Simulation summary

Within PET-MAD-S 1.6 (machine-learned potential), cubic AlAs (+2% (111) biaxial strain) is found to have an energy relative to the unstrained cell of 8.795 meV/atom and a mean in-plane stress, positive in tension of 2.959 GPa.
L11 NiCu (R-3m) (+2% biaxial strain in the (0001) plane) was studied in GGA-PBE (remark: doubtful), where its net magnetic moment equals 0.08 μB per atom.
hexagonal CoNb (P-6m2) was studied in MACE-MPA-0 (machine-learned potential), where its volume equals 14.8 Å³ per atom.
Within LAK, antiperovskite CMgNi3 ([001] axis strained uniaxially by -1.6%) is found to have a density of states within about 0.2 eV of the Fermi level of 0.867 states/eV per atom.
Within HSE06@PBE, rhombohedral Bi2Te3 (R-3m) ((0001)-plane biaxial strain: +1.5%, cell clamped out of plane) is found to have a theoretical band gap of 0.49 eV. When unstrained Bi2Te3 (rhombohedral tetradymite, R-3m) is measured, the band gap is 0.17 eV.
Within HSE06@PBE, PbBr2 (P42/mnm) is found to have a theoretical smallest direct gap of 3.306 eV. In the lab, PbBr2 (Pnma) shows a band gap of 4.23 eV (from exciton spectrum).
cubic RuSi (Fm-3m) (4.5 GPa) was studied in GGA-PBE, where its density equals 7.529 g/cm³, its mean distance to the nearest neighbour equals 2.424 Å and its shortest distance from Ru to another atom equals 2.424 Å. Experiment gives RuSi (cubic) at ambient pressure a density of 8.3 g/cm³ (from unit cell size, the other of two cubic modifications, X-ray powder diffraction).
Within PET-MAD-S 1.6 (machine-learned potential), 2H-AlN ([11-20] axis strained uniaxially by -1%) is found to have an energy relative to the unstrained cell of 1.061 meV/atom and a uniaxial stress, positive in tension of -3.345 GPa.
rhombohedral BiLiO3 (R-3c) was studied in GGA-PBE, where its volume equals 12.4 Å³ per atom.
Within rev-vdW-DF2, β-SSn is found to have a formation energy of -0.59 eV per atom. As measured, SSn (Pnma) has a formation enthalpy of -100 kJ/mol (298 K).
Within PBE+D3(BJ), trigonal S4TaW (P-3m1) is found to have a lowest optical phonon at the zone centre (negative if imaginary) of 16.20 cm⁻¹.
Within GGA-PBE, orthorhombic O3PbZr (Amm2) (-2.4% uniaxial deformation along [100], cell otherwise fixed) is found to have a hole mass (harmonic mean over directions) of 0.564 m_e, an energy relative to the unstrained cell of 6.723 meV/atom and a uniaxial stress, positive in tension of -5.918 GPa.